Compound, Space group, System, measured, Theory, Remark, Result
MoMnB2, Pmmn, "(001) surface, no spin", -, r2SCAN, -, surface energy per unit area 2.60 J/m^2
tetragonal La4SnTe3(110) surface, "I4/mmm, #139", -, -, the study of adsorption in HSE06+D4 (starting from r2SCAN+rVV10's structures), -, "H* adsorption energy ΔE_ads (hybrid DFT, HSE06+D4) -0.98 eV"
tetragonal Ag3SbO4(001) surface, "P4_122, #91", -, -, r2SCAN, -, surface energy per unit area 0.72 J/m^2
Ba3Y4O9, R-3, -, "Ba3Y4O9 (R3): band gap 5.59 eV (powder, diffuse reflectance)", HSE06, -, calculated direct band gap 5.06 eV
NaLaMgWO6, C2/m, -, -, DD-RSH-CAM with spin-orbit coupling, -, calculated band gap 5.92 eV
tetragonal MgBeTe2, "I-42d, #122", -, -, HSE06+D3, -, volume 26.1 Å³/atom
tetragonal Zr2GeAsTe2, "P-4m2, #115", -, -, PBEsol, -, volume 21.2 Å³/atom
monoclinic Cs10As2S8ICl3(20-1) surface, "Cm, #8", -, -, r2SCAN, -, surface energy per unit area 0.15 J/m^2
trigonal ThIr2O6, "P-31m, #162", -, -, r2SCAN, -, formation enthalpy -1.82 eV per atom
LiPt2Te3, P-3m1, -, -, r2SCAN+rVV10, -, calculated direct band gap 0.45 eV
orthorhombic Mg4Te3S(110) surface, "Pmn2_1, #31", -, -, r2SCAN+rVV10, -, surface energy per unit area 0.47 J/m^2
rhombohedral Tb2SnTe, "R-3m, #166", -, -, HSE06, 4f moments left out, total magnetic moment per atom 0.00 Bohr magnetons per atom